Simulation summary

C<sub>2</sub>H<sub>2</sub>NBr<sub>2</sub> [P-1] was studied in r2SCAN+D4, where its volume equals 17 Å³/atom.
ReNF [P21/c] was studied in r2SCAN meta-GGA, where its bulk modulus equals 206 GPa.
InNaS<sub>2</sub> [R-3m] was studied in r2SCAN meta-GGA, where its volume equals 21 Å³/atom. Measurements on InNaS2 (R-3m) find a volume of 20.76 Å³/atom (diffraction).
Within r2SCAN meta-GGA, AgC<sub>2</sub>K<sub>2</sub>N<sub>2</sub> [I4/mmm] is found to have a magnetic moment of 0.0 μB/atom.
Within r2SCAN meta-GGA, Fe<sub>6</sub>H<sub>2</sub>InZn [P4/mmm] is found to have a volume of 11 Å³/atom.
Within r2SCAN+U, manganese metasilicate [R-3] is found to have a magnetic moment of 0.0 μB/atom.
Ba<sub>3</sub>Se<sub>7</sub>Th [Imm2] was studied in HSE06 hybrid DFT, where its calculated band gap equals 1.8 eV.
KCu3S3 [P-6m2] was studied in r2SCAN meta-GGA, where its formation energy equals -0.5 eV/atom.
BeIn<sub>2</sub>S<sub>4</sub> [I-42m] was studied in r2SCAN meta-GGA, where its magnetic moment equals 0.0 μB/atom.
K2Hg2O3 [Pmmn] was studied in r2SCAN meta-GGA, where its volume equals 22 Å³/atom.
Within DFT (PBE), B<sub>4</sub>N<sub>4</sub>Nb [P3m1] is found to have a magnetic moment of 0.0 μB/atom.
Within DFT (PBE), ClCrSe [Pmmn] is found to have a largest atomic moment of 2.76 μB, a magnetisation of 0.46 T and a lead of parallel spins over the best other order of 0.1 meV per magnetic atom.
SrLa2FeCrO7 [P42nm] was studied in r2SCAN+U, where its largest atomic moment equals 3.82 μB, its magnetisation equals 0.00 T and its lead of parallel spins over the best other order equals -154.3 meV per magnetic atom.
Within r2SCAN meta-GGA, Sr2MnGeO6 [Fm-3m] is found to have a volume of 11 Å³/atom.
Within r2SCAN meta-GGA, La2CoMnO6 [C2/m] is found to have a magnetic moment of 0.6 μB/atom. As measured, La2CoMnO6 (P21/c) has a saturation moment per atom of 0.568 μB (powder, 5 K, vibrating-sample magnetometry at 5 T).
EuLiSb [Pnma] was studied in r2SCAN+rVV10, where its largest atomic moment equals 6.89 μB, its magnetisation equals 1.06 T, its size of the spin polarisation at Fermi level equals 100 % and its lead of parallel spins over the best other order equals 13 meV per magnetic atom.